{"formula": "CdSe", "sg": "P42/mnm", "case": "(001) surface, 8.6 Å film", "measured": "CdSe (wurtzite, P63mc): ionisation energy = 6.5 eV", "xc": "HSE06", "E_vac − E_VBM [eV]": 6.34}
{"formula": "iridium germanide (IrGe4)", "sg": "#152", "case": "point defect Mo_Ir, sublattice concentration 1/6", "xc": "PBEsol", "ΔE_sub [eV]": 1.98}
{"formula": "BaLaFeBiO6", "sg": "#8", "case": "neutral point defect H_i, 30-atom supercell, elemental reference states", "xc": "r2SCAN", "energy of formation [eV]": 0.11}
{"formula": "Cd2SiF8", "sg": "#12", "xc": "LDA", "remark": "doubtful: it includes the strain energy of another functional's geometry", "enthalpy of formation [eV/atom]": -2.76}
{"formula": "Ca-La-Zn-Ga compound Ca2LaZn2Ga2", "sg": "#166", "xc": "vdW-DF-cx", "electronic DOS in a window of about ±0.2 eV centered on the Fermi energy [states/eV per atom]": 0.508}
{"formula": "YbOBr", "sg": "P4/nmm", "case": "sheet, 2 layers", "xc": "sX-LDA", "remark": "4f levels left out", "computed smallest valence-to-conduction band gap at the same k-point [eV]": 5.453}
{"formula": "La3Mn2Sb3O14", "sg": "R-3m", "xc": "TM", "highest spin magnetic moment among all atomic sites [Bohr magnetons]": 4.463}
{"formula": "Z phase (NbCrN)", "case": "point defect Se_N, sublattice concentration 1/8", "xc": "AM05", "electronic DOS in a window of about ±0.4 eV centered on the Fermi energy [states/eV per atom]": 0.454}
{"formula": "Sr-Au-Sn compound Sr3Au2Sn2", "sg": "#12", "case": "(001)-oriented surface, 22.7 Å thick film", "xc": "HSE06", "remark": "doubtful: it includes the strain energy of another functional's geometry", "E_surf [J/m^2]": 0.72}
{"formula": "Ti4CN2", "sg": "P1", "xc": "r²SCAN+rVV10+SOC", "remark": "doubtful: it includes the strain energy of another functional's geometry", "enthalpy of formation [eV/atom]": -1.50}
{"formula": "HfNbTi2O8", "sg": "Pmm2", "xc": "r2SCAN", "a-axis lattice constant [Å]": 3.896, "unit cell dimension b [Å]": 3.903, "unit-cell parameter c [Å]": 9.840}
{"formula": "In2Ga4TeS3Se2", "sg": "#8", "xc": "r²SCAN-L", "remark": "doubtful: it includes the strain energy of another functional's geometry", "enthalpy of formation [eV/atom]": -0.59}
{"formula": "NbSe2IBr", "sg": "#2", "xc": "HSE12s", "computed smallest valence-to-conduction band gap at the same k-point [eV]": 1.802}
{"formula": "La3Si2N3O4", "sg": "#119", "case": "neutral point defect V_N (site 1 of 2), cell size N_atoms = 48", "xc": "r2SCAN", "average outward breathing displacement of the defect's nearest neighbours [Å]": 0.353, "largest displacement magnitude among host-lattice atoms [Å]": 0.408}
{"formula": "LuH2Br", "case": "2D slab", "xc": "HSE06", "E_vac − E_VBM [eV]": 5.27}
{"formula": "Ca-Ag-Al compound CaAgAl6", "sg": "#123", "case": "point defect Ga_Al (4-fold site), sublattice concentration 1/24", "xc": "r2SCAN", "a-axis lattice constant [Å]": 4.279, "unit-cell parameter c [Å]": 8.686, "doped-site bond distance d_avg, averaged over the 4 nearest neighbours [Å]": 2.630, "volumetric strain based on volume per atom [%]": -0.108}
{"formula": "Pd4Ni2Ge2Si", "sg": "Amm2", "case": "(010) surface, 16.3 Å film", "xc": "PET-OMat-S (machine-learned potential)", "E_surf [J/m^2]": 1.41}
{"formula": "Sr-Ag-In compound SrAg2In5", "sg": "#71", "xc": "HSE06", "remark": "doubtful: it includes the strain energy of another functional's geometry", "enthalpy of formation [eV/atom]": -0.24}
{"formula": "Ni-Al compound NiAl", "sg": "#156", "case": "point defect Fe_Ni (site 2 of 3), 8.33% Fe doping", "xc": "rSCAN", "electronic DOS in a window of about ±0.4 eV centered on the Fermi energy [states/eV per atom]": 0.552, "spin polarisation in the vicinity of the Fermi level [%]": -24.31, "net spin magnetization integrated over the cell [Bohr magnetons]": 4.385, "highest spin magnetic moment among all atomic sites [Bohr magnetons]": 3.065}
{"formula": "GeO2", "sg": "#12", "measured": "GeO2 (rutile, P42/mnm): optical gap = 5.35 eV (direct-allowed transition)", "xc": "HISS", "computed smallest valence-to-conduction band gap at the same k-point [eV]": 5.662}
{"formula": "rocksalt BaO", "sg": "#225", "measured": "bulk modulus = 72 GPa (powder)", "xc": "SevenNet-0 (machine-learned potential)", "compression modulus [GPa]": 69}
{"formula": "lanthanum phosphide (La3P2)", "sg": "#166", "xc": "PBEsol", "remark": "without LO-TO splitting", "top zone-centre optical mode [1/cm]": 270}
{"formula": "ε-InSe", "sg": "P-6m2", "measured": "band gap = 1.31 eV (4 K, near-band-edge photoluminescence peak)", "xc": "mTASK", "computed largest Eg near the Fermi energy [eV]": 1.682, "computed energy separation between the highest filled and lowest empty states [eV]": 1.682}
{"formula": "V-Ru-Ga compound V5RuGa2", "sg": "#115", "case": "neutral point defect O_i, cell size N_atoms = 32", "xc": "r2SCAN", "largest displacement magnitude among host-lattice atoms [Å]": 0.204}
{"formula": "monoclinic GdNbO4 (010) surface", "case": "16.5 Å thick film", "xc": "HSE06", "E_vac − E_VBM [eV]": 8.06}
{"formula": "palladium gold telluride (Pd3AuTe8)", "sg": "#12", "case": "neutral point defect Te_Pd (site 1 of 2), 36-atom supercell, elemental reference states", "xc": "MACE-MPA-0 (machine-learned potential)", "energy of formation [eV]": 1.28}
{"formula": "ZnGa2GeO6", "sg": "#164", "case": "neutral point defect V_O (next to 3 Ga), 40-atom supercell, elemental reference states", "xc": "HSE06", "remark": "doubtful: it includes the strain energy of another functional's geometry", "energy of formation [eV]": 4.42}
{"formula": "scandium zirconium tin carbide (ScZrSnC)", "sg": "#186", "xc": "r²SCAN+SOC", "remark": "doubtful: it includes the strain energy of another functional's geometry", "enthalpy of formation [eV/atom]": -0.89}
{"formula": "tin bismuth selenide (SnBiSe)", "sg": "#156", "case": "point defect Pb_Bi (next to 3 Bi and 3 Se), sublattice concentration 1/8", "xc": "HSE06", "computed energy separation between the highest filled and lowest empty states [eV]": 0.000}
{"formula": "Ba2La4Sb3O2", "sg": "I4/mmm", "case": "(101) surface, 9.7 Å film", "xc": "BEEF-vdW", "electronic DOS in a window of about ±0.2 eV centered on the Fermi energy [states/eV per atom]": 0.749}
{"formula": "Ba2CuGe3", "sg": "Fmmm", "case": "neutral Cu-on-Ge antisite (site 1 of 2), 24-atom cell", "xc": "HLE17", "electronic DOS in a window of about ±0.4 eV centered on the Fermi energy [states/eV per atom]": 0.423}
{"formula": "Y-Pt-Ga compound Y3Pt12Ga", "sg": "#123", "case": "neutral point defect Pt_i, cell size N_atoms = 32", "xc": "PBEsol", "electronic DOS in a window of about ±0.4 eV centered on the Fermi energy [states/eV per atom]": 0.558}